According to DFT-HSE06, MgO9Sb4 (P2/c) has a volume per atom of 13 A^3/atom. According to r2SCAN+D4, 1T-TiTe2 (P-3m1) has a volume per atom of 28 A^3/atom. In experiments on TiTe2 (P-3m1), the volume is 26.76 Å³/atom (diffraction). At the DFT-r2SCAN level, Cu3Si2Sr (P6/mmm) shows a volume per atom of 16 A^3/atom. According to r2SCAN+rVV10, Cl4DyNa (P-1) has a volume per atom of 24 A^3/atom. According to r2SCAN+rVV10, BHoNi2 (Pnma) has a volume per atom of 12 A^3/atom. At the r2SCAN+rVV10 level, Ba3LaO4 (R-3m) shows a volume per atom of 20 A^3/atom. According to DFT-r2SCAN, Nd2Mn3Cu9As7 (P-6) has a volume per atom of 16 A^3/atom. As measured, it has a volume of 16.05 Å³/atom (173 K, diffraction). According to r2SCAN+rVV10, GeS3Si (P2_1/c) has a volume per atom of 23 A^3/atom. At the DFT-r2SCAN level, Fe5Ni7 (P4/mmm) shows a volume per atom of 11 A^3/atom. According to DFT-r2SCAN, Mg2N4SrU (Fmm2) has a volume per atom of 14 A^3/atom. According to r2SCAN+U+rVV10, CuC2S2O6F6 (P-1) has a volume per atom of 12 A^3/atom. Experimentally, it has a volume of 13.02 Å³/atom (diffraction). At the r2SCAN+rVV10 level, SSe2Zr2 (C2/m) shows a volume per atom of 22 A^3/atom. At the r2SCAN+rVV10 level, Ga4GeSb2Se (I-4) shows a volume per atom of 26 A^3/atom. At the DFT-r2SCAN level, AlB4Sc3 (P-6m2) shows a volume per atom of 13 A^3/atom. At the r2SCAN+rVV10 level, Ca2CoO3 (Immm) shows a volume per atom of 12 A^3/atom. Experimentally, Ca2CoO3 (Cm) has a volume of 19.71 Å³/atom (diffraction). At the r2SCANh level, Ca6SnO8 (Fm-3m) shows a volume per atom of 14 A^3/atom. According to DFT-r2SCAN, LiO6Sr3Ta (R-3c) has a volume per atom of 14 A^3/atom. At the DFT-PBEsol level, O4SnTi (Cmm2) shows a volume per atom of 11 A^3/atom. At the optB86b-vdW level, BiSb4Te7 (P-3m1) shows a volume per atom of 33 A^3/atom. At the r2SCAN+rVV10 level, S4SeZn5 (I-4m2) shows a volume per atom of 20 A^3/atom. According to r2SCAN+D4, IOTm (P4/nmm) has a volume per atom of 23 A^3/atom. In experiments on IOTm (P4/nmm), the volume is 23.08 Å³/atom (diffraction). At the DFT-r2SCAN level, Co12Mn5Y2 (R-3m) shows a volume per atom of 13 A^3/atom. According to DFT-r2SCAN, Fe8MgTa3 (P3m1) has a volume per atom of 13 A^3/atom. According to r2SCAN+rVV10, As4Hg2SiSn (I-4) has a volume per atom of 26 A^3/atom. According to DFT-r2SCAN, AlYZn11 (C2/m) has a volume per atom of 15 A^3/atom. According to r2SCAN+rVV10, half-Heusler BiErNi (F-43m) has a volume per atom of 21 A^3/atom. According to r2SCAN+rVV10, Ag2Ga2Se3Te (C2) has a volume per atom of 26 A^3/atom. According to DFT-HSE06, AgAlMg2Se4 (I-42m) has a volume per atom of 26 A^3/atom. According to DFT-r2SCAN, AgLa4Te3 (P2/c) has a volume per atom of 34 A^3/atom. At the DFT-r2SCAN level, CaZnSi3O8 (P-1) shows a volume per atom of 13 A^3/atom. In the lab, it shows a volume of 12.99 Å³/atom (293 K, diffraction). According to DFT-r2SCAN, Au3In2 (P-3m1) has a volume per atom of 21 A^3/atom. At the DFT-r2SCAN level, CaCu5-type LaCu5 (P6/mmm) shows a volume per atom of 16 A^3/atom.